First-principles data

Calculations on LaInPo2 [Amm2] with HISS+SOC yield a calculated VBM–CBM gap of 0.31 eV.

Calculations on a slab cut parallel to the (11-20) plane of YScAu2Ga2 (~9 Å thick, outermost Au replaced by Hg) with HSE06 yield a calculated VBM–CBM gap of 0.00 eV.

Calculations on PbSnO3 [R-3c] with HISS yield a calculated VBM–CBM gap of 3.72 eV. Experiment gives PbSnO3 (Fd-3m) a band gap of 2.8 eV (powder, UV-vis diffuse reflectance).

Calculations on Cs2AgAuCl2Br4 [I4/mmm] with HSEsol yield a calculated VBM–CBM gap of 1.54 eV.

With PBEsol, we obtain for the (110) MgLaCuZn surface [F-43m] (9.7 Å thick film) a calculated VBM–CBM gap of 0.00 eV.

With MS-B86bl, we obtain for Ga3SiCP2N [Pm] a calculated VBM–CBM gap of 0.51 eV.

With HSEsol, we obtain for TiMoReS6 [Cm] a calculated VBM–CBM gap of 0.00 eV.

Calculations on the (001) NbSn surface [Cmcm] (4.4 Å thick film) with optB88-vdW yield a calculated VBM–CBM gap of 0.00 eV.